Simulation summary

ilmenite iron(II) titanate was studied in vdW-DF2, where its elastic constant C33 equals 217 GPa, its elastic constant C44 equals 44.6 GPa and its elastic constant C66 equals 68.5 GPa.
rock-salt sodium fluoride in Fm-3m was studied in HSE, where its elastic constant C33 equals 102 GPa, its elastic constant C44 equals 28.8 GPa and its elastic constant C66 equals 28.8 GPa. As measured, NaF (Fm-3m) has a C44 of 28 GPa (single crystal, 298 K, adiabatic).
Within RPBE, CuSe3Br in Pmna (remark: it relaxed far from the starting structure) is found to have an elastic constant C33 of 23.2 GPa, an elastic constant C44 of 8.4 GPa and an elastic constant C66 of 2.4 GPa.
Within r2SCANh, wurtzite AlN in P63mc is found to have an elastic constant C33 of 390 GPa, an elastic constant C44 of 126 GPa and an elastic constant C66 of 138 GPa. Experiment gives it a C33 of 395 GPa (wurtzite), a C44 of 118 GPa (hexagonal, single crystal, 298 K) and a C66 of 131 GPa (single crystal, ultrasonic pulse-echo).
Within r2SCAN+D4, rhenium tetraboride in P63/mmc is found to have an elastic constant C33 of 1074 GPa, an elastic constant C44 of 195 GPa and an elastic constant C66 of 242 GPa.
Th3P4-type La3S4 was studied in revPBE, where its elastic constant C33 equals 88.3 GPa, its elastic constant C44 equals 23.2 GPa and its elastic constant C66 equals 23.2 GPa.
Within revPBE, sodium chlorate in P213 is found to have an elastic constant C33 of 29.9 GPa, an elastic constant C44 of 9.4 GPa and an elastic constant C66 of 9.4 GPa. As measured, it has a C44 of 11.8 GPa (cubic, single crystal).
YIG in Ia-3d was studied in HSEsol, where its elastic constant C33 equals 287 GPa, its elastic constant C44 equals 80.2 GPa and its elastic constant C66 equals 80.2 GPa. In the lab, Y3Fe5O12 (Ia-3d) shows a C44 of 76.6 GPa (garnet, 298 K).
Within vdW-DF3-opt2, 1T-vanadium diselenide is found to have an elastic constant C33 of 45.6 GPa, an elastic constant C44 of 19.0 GPa and an elastic constant C66 of 54.9 GPa.
LaPO4 in P21/c was studied in r2SCAN+D3, where its elastic constant C33 equals 195 GPa, its elastic constant C44 equals 48.1 GPa and its elastic constant C66 equals 48.1 GPa.
Within r²SCAN, magnesium silicide in Fm-3m is found to have an elastic constant C33 of 130 GPa, an elastic constant C44 of 51.0 GPa and an elastic constant C66 of 51.0 GPa. When it is measured, the C44 is 46.4 GPa.
Within MS2, barringerite (diiron phosphide) is found to have an elastic constant C33 of 349 GPa, an elastic constant C44 of 149 GPa and an elastic constant C66 of 117 GPa.
Ti2GaN in P63/mmc was studied in LAK, where its elastic constant C33 equals 302 GPa, its elastic constant C44 equals 132 GPa and its elastic constant C66 equals 126 GPa.
rock-salt ZrC in Fm-3m was studied in r²SCAN, where its elastic constant C33 equals 473 GPa, its elastic constant C44 equals 165 GPa and its elastic constant C66 equals 165 GPa. Experiment gives it a C44 of 160 GPa (rock salt (B1)).
D03 triiron aluminide was studied in LDA, where its elastic constant C33 equals 323 GPa, its elastic constant C44 equals 174 GPa and its elastic constant C66 equals 174 GPa. Measurements on it find a C44 of 138 GPa (sound velocities).
B2 MgAg was studied in B3LYP, where its elastic constant C33 equals 82.5 GPa, its elastic constant C44 equals 45.4 GPa and its elastic constant C66 equals 45.4 GPa. In the lab, MgAg (Pm-3m) shows a C44 of 47.55 GPa (beta', single crystal, 300 K).